First-principles data

HSE06 hybrid DFT predicts that In₃KRb₂Sb₂ [#166] has a theoretical electronic band gap of 0.0 eV. PBE0@PBE predicts that hexagonal Li₃Sb [#194] (ε_biax = +3.6% in the (0001) plane, all other strains zero) has a theoretical electronic band gap of 1.7 eV. When Li3Sb (hexagonal, P63/mmc) is measured, the band gap is 1.0 eV (n-type photocathode). MN15-L predicts that K2Ga2IBr5 [P1] has a theoretical electronic band gap of 1.1 eV. MGGAC predicts that Pd [#229] has a theoretical electronic band gap of 0.0 eV. As measured, Pd (Fm-3m) has a band gap of 0 eV (a metal, no gap). HSE06@PBE gives HfZnO₃ [#148] (external pressure of 6 GPa) a theoretical electronic band gap of 6.0 eV. HSE12s predicts that BiSnAg₂Au [#156] (lattice fixed to that of AuIn₂SnBi) has a theoretical electronic band gap of 0.0 eV. HSE06 hybrid DFT predicts that PtMoSi [#65] has a theoretical electronic band gap of 0.0 eV. mBEEF gives Ga₅NiMoTa [#25] a theoretical electronic band gap of 0.0 eV. optB86b-vdW gives CoRb₃H₆ [#225] (+2.4% (111) biaxial strain) a theoretical electronic band gap of 1.9 eV. r²SCAN+D4 gives XeF₂ [#139] a theoretical electronic band gap of 3.2 eV. r²SCAN50 predicts that chalcopyrite GaAgSe₂ (+3.38% shear, axes [001] and [110]) has a theoretical electronic band gap of 3.9 eV. When unstrained GaAgSe2 (I-42d) is measured, the band gap is 1.83 eV (direct). r2SCAN meta-GGA predicts that alpha-NaN₃ has a theoretical electronic band gap of 4.5 eV. SG4 predicts that Lu2Ge2O5 [P-3m1] has a theoretical electronic band gap of 0.4 eV. HISS predicts that In₃Mn₂ [#83] (remark: not the ground state) has a theoretical electronic band gap of 0.0 eV. HSE06 hybrid DFT gives Sn₄Au₂La₃ [#12] a theoretical electronic band gap of 0.0 eV. HSE06 hybrid DFT gives CdLi₂SiTe₄ [#121] a theoretical electronic band gap of 2.1 eV. EV93 gives AlInCl₆ [#5] (under uniaxial strain of +1.5% in the [100] direction, other dimensions fixed) a theoretical electronic band gap of 4.3 eV. HISS predicts that Sn2SiSSe5 [P3m1] has a theoretical electronic band gap of 1.1 eV. HSE06+D3(BJ) predicts that monoclinic VTe₂ has a theoretical electronic band gap of 0.0 eV. mTASK predicts that Cd₆S₃SeTe₂ [#8] has a theoretical electronic band gap of 1.8 eV. M08-HX predicts that PbFCl-type LaSF has a theoretical electronic band gap of 4.3 eV. Measurements on LaSF (P4/nmm) find a band gap of 2.71 eV (powder, diffuse reflectance). GW (G0W0 from r²SCAN) gives BiLaZn₂O₆ [#148] (+5.4% shear, axes [112̄0] and [11̄00]) a theoretical electronic band gap of 3.6 eV. GW (G0W0 from r²SCAN) predicts that Ga5N2P2As [Imm2] (+2% uniaxial strain along [010], other dimensions held) has a theoretical electronic band gap of 1.3 eV. PBEsol+D3 gives Ga₂In₄P₅As [#156] (remark: doubtful: the gap is so narrow that the bands may be crossed or inverted) a theoretical electronic band gap of 0.1 eV.